Calculated properties

formula	space group	system	theory	remark	result	measured
Ag5Cu3	C2/m	(100) surface, 9.0 Å film	SevenNet-l3i5 (machine-learned potential)	-	surface energy 1.00 J/m^2	-
TaZn$_3$(10$\bar{1}$1) surface	P6$_3$/mmc	9.4 Å thick layer	HISS	-	calculated bandgap energy 0.00 eV	-
Pt$_5$In$_2$Ga	Pbam	-	r2SCAN+rVV10	-	density of electronic states g(E) within roughly 0.4 eV on either side of the Fermi level 0.301 states/eV per atom	-
Mg$_3$La$_4$Y	P4/mmm	-	DFT-r2SCAN	-	ΔH$_f$ -0.08 eV/atom	-
Sr$_2$AuZn$_4$Sn$_3$	C222	-	rev-vdW-DF2	-	density of electronic states g(E) within roughly 0.4 eV on either side of the Fermi level 0.325 states/eV per atom	-
BaAs$_2$P(001) surface	C2/m	13.5 Å thick layer	SCAN+rVV10	-	IP 3.91 eV	-
Ti$_2$AlC MAX phase	-	Pt substituting for Al ($\mathrm{Pt_{Al}}$), 1 out of 8	r2SCAN+SOC	-	density of electronic states g(E) within roughly 0.4 eV on either side of the Fermi level 0.470 states/eV per atom	-
Pd$_7$Cu$_5$	-	(100) film, approximately 7 Å in thickness, {10-10}-oriented in the parent hexagonal frame, zinc in place of the outermost copper	MGGAC	-	density of electronic states g(E) within roughly 0.2 eV on either side of the Fermi level 0.863 states/eV per atom	-
Ca$_5$Pd$_4$Ag(110) surface	P4/mmm	9.9 Å thick layer	r2SCAN+D3(BJ)-ATM	-	work function Φ 2.95 eV	-
CaFe$_3$O$_5$	Cmcm	-	DFT-r2SCAN	-	average volume per atom 10.6 Å3/atom	volume = 10.62 Å³/atom (diffraction)
Ag4Zn3	I4/mmm	(100) surface, 7.6 Å film	DFT-r2SCAN	-	work function Φ 4.06 eV	-
CaY3Ni8	Cm	Fe substituting for Ni (site 3 of 4), 1 in 24	DFT-PBEsol	-	substitutional energy 0.79 eV	-
SrAl$_3$Si	I4mm	-	HSEsol	-	density of electronic states g(E) within roughly 0.4 eV on either side of the Fermi level 0.311 states/eV per atom	-
ZrNiSi$_2$(001) surface	Cmcm	3.8 Å thick layer	DFT-r2SCAN	-	⟨d$_{NN}$⟩ 2.429 angstrom; separation of the film's two opposite outermost atomic planes 2.247 angstrom; shortest interatomic distance 2.291 angstrom	-
Sr2Ag6In	P-3m1	-	PET-OMAD-S (machine-learned potential)	without LO-TO splitting	maximum zone-center phonon frequency (no LO-TO splitting) 164 cm^-1	-
NbWO$_4$(110) surface	I4$_1$md	9.8 Å thick layer	r2SCAN+rVV10	-	work function Φ 5.03 eV	-